crystal  symmetry  case  theory  result  lab value
Pb2HfTiO6  Fm-3m  (001) in-plane biaxial strain of +2%  DFT (LDA)  hole mass (harmonic mean over directions) 0.405 m_e; energy relative to the unstrained cell 11.33 meV/atom; mean in-plane stress, positive in tension 7.226 GPa  -
high quartz (SiO2)  -  +1.5% shear deformation between [1-100] and [11-20]  PW91  calculated band gap 5.74 eV  unstrained SiO2 (amorphous, fused silica): band gap = 8.9 eV
NbFe6Pb6  P6/mmm  -  DFT (PBEsol)  density 12.00 g/cm³; mean distance to the nearest neighbour 2.749 Å; lattice constant a 5.397 Å; lattice constant c 9.164 Å; mean distance from the Pb site to its first shell of neighbours 2.809 Å  -
HgZnS2  P3m1  uniaxially strained by +1.6% along [0001]  DFT (PBE)  volume 23.6 Å³/atom  -
BAlSb2  P3m1  -  DFT (r2SCAN)  calculated band gap 0.00 eV  -
MnB2  P6/mmm  (0001) in-plane biaxial strain of +0.8%  DFT (PBE)  net magnetic moment 0.00 μB/atom  unstrained MnB2 (AlB2 type, P6/mmm): saturation moment per atom = 0.0633 μB
Bi2SSeTe  -  free-standing 2D crystal, in-plane strain: +0.75%, biaxial  DFT (r2SCAN)  lowest optical phonon at the zone centre (negative if imaginary) 39.37 cm⁻¹  -
Sb4S3Se3  Pm  uniaxial strain ∥ [010]: +1%, transverse dimensions constant  DFT (LDA)  mean electron effective mass 0.39 m_e  -
Na2In2GeS6  Cc  uniaxially strained by +2.25% along [100]  DFT (PBE)  calculated smallest direct gap 2.192 eV  unstrained Na2In2GeS6 (Cc): band gap = 3.17 eV (powder, 298 K, UV-vis diffuse reflectance)
W3MoS4Se4  Cm  (100) in-plane biaxial strain of -1.6%  GFN1-xTB (tight binding)  volume 17.5 Å³/atom  -
PtCoGeSi  Pmc21  -  DFT (PBE)  formation energy -0.48 eV/atom  -
MoSeTe  R3m  -  optB88-vdW  volume 23.6 Å³/atom  -
WMo3S4Te4  P3m1  uniaxially strained by -2.25% along [11-20]  PW91  calculated band gap 0.00 eV  -
CdZnTe2  Pmm2  +1.5% biaxial strain in (001), no Poisson relaxation  DFT (PBE)  calculated band gap 0.64 eV  -
Bi5SbTe6  P3m1  -  PBE+D3(BJ)  lattice constant a 4.396 Å; lattice constant c 23.71 Å; density 8.088 g/cm³; mean distance to the nearest neighbour 3.081 Å  -
t-HfO2  -  -1.5% biaxial strain in (001), no Poisson relaxation  DFT (PBE)  mean electron effective mass 0.89 m_e  -